{"compound": "B-Ta2O5", "space_group": "C2/c", "method": "LDA", "V/N [Å³ per atom]": 11.5, "observed": "Ta2O5 (Pmmm): volume 12.73 Å³/atom (diffraction)"}
{"compound": "ordered NiGe0.25Si0.75", "space_group": "Pm", "system": "at 4 gigapascals", "method": "PET-OMat-S (machine-learned potential)", "V/N [Å³ per atom]": 12.2}
{"compound": "SnTiBa2O6", "space_group": "P4/mmm", "system": "(100) plane strained biaxially by -2.4%, remaining dimensions unchanged", "method": "PBE", "remark": "doubtful", "hole effective mass m_h* harmonically averaged over directions [m0]": 1.178}
{"compound": "boron nitride", "space_group": "P-6m2", "system": "+2% equibiaxial strain in (0001)", "method": "optB88-vdW", "remark": "without LO-TO splitting", "top zone-centre optical mode [cm^-1]": 1254, "observed": "unstrained BN (hexagonal, AA' stacking, P63/mmc): highest zone-centre phonon 1366 cm⁻¹ (Raman spectroscopy)"}
{"compound": "Ni", "space_group": "Fm-3m", "method": "r2SCAN", "elastic constant C12 [GPa]": 172.0, "elastic constant C44 [GPa]": 146.9, "highest spin moment of any atom [μ_B]": 0.776, "Voigt-Reuss-Hill Poisson ratio ν_VRH": 0.286, "speed of sound (longitudinal, polycrystalline) [km/s]": 6.264, "v_t (polycrystal) [km/s]": 3.428, "observed": "C12 147.3 GPa (fcc), C44 124.7 GPa (cubic, single crystal, 298 K), ordered moment 0.62 μB (for Ni, neutron scattering), Poisson's ratio 0.31 (polycrystal, 295 K), longitudinal speed of sound 5608 m/s (293 K, unmagnetised, soft), transverse speed of sound 2960 m/s (from measured elastic properties)"}
{"compound": "4H-silicon carbide", "system": "starting from P63mc structure 1", "method": "MACE-MPA-0 (machine-learned potential)", "V/N [Å³ per atom]": 10.6, "observed": "SiC (51-layer polytype, R3m): volume 10.34 Å³/atom (diffraction)"}
{"compound": "LuSbP", "space_group": "C2", "system": "using the LuSbAs cell parameters", "method": "PBEsol", "mean nearest-neighbour distance [angstrom]": 2.748, "first-shell ⟨d⟩ at the P site [angstrom]": 2.930}
{"compound": "ordered Hg0.5Zn0.5I2", "system": "sheet", "method": "PBE", "remark": "doubtful: it relaxed to a cell whose proportions differ from the given one's by over 8%", "calculated VBM–CBM gap [eV]": 2.08}
{"compound": "AlSc3Y3N7", "space_group": "R3m", "method": "SCAN", "calculated minimum vertical band gap [eV]": 1.415}
{"compound": "ordered Zn0.25Cd0.75O", "space_group": "P-43m", "system": "-1% equibiaxial strain in (001)", "method": "HSE06+D3(BJ)-ATM", "calculated minimum vertical band gap [eV]": 1.191, "observed": "unstrained Zn0.25Cd0.75O (alloy, Fm-3m): optical gap 2.8 eV"}
{"compound": "alpha-iron", "method": "SCAN", "net magnetization [μB per atom]": 2.53, "observed": "saturation moment per atom 2.22 μB (magnetization)"}
{"compound": "ZrHfN", "space_group": "Cmmm", "system": "-2.4% equibiaxial strain in (100)", "method": "PBEsol", "DOS(E_F) [states/eV per atom]": 0.467, "E_strain [meV per atom]": 26.05, "mean in-plane stress σ_∥ (positive = tensile) [GPa]": -11.63}
{"compound": "FeK2S2O6", "space_group": "C2/m", "method": "PBE+U", "net magnetization [μB per atom]": 0.00}
{"compound": "zirconium monoarsenide", "space_group": "P63/mmc", "system": "NiAs-type starting geometry", "method": "r2SCAN", "electronic density of states near the Fermi level (within about 0.2 eV) [states/eV per atom]": 0.542, "Fermi velocity averaged over the Fermi surface [10⁵ m/s]": 4.604}
{"compound": "Pt5La", "space_group": "P6/mmm", "system": "-1.6% [1-100] uniaxial strain", "method": "r2SCAN", "E_strain [meV per atom]": 2.970, "uniaxial stress (+ tensile, − compressive) [GPa]": -3.254}
{"compound": "TaW6Mo", "space_group": "P2/m", "method": "EAM (force field)", "remark": "without LO-TO splitting", "top zone-centre optical mode [cm^-1]": 251}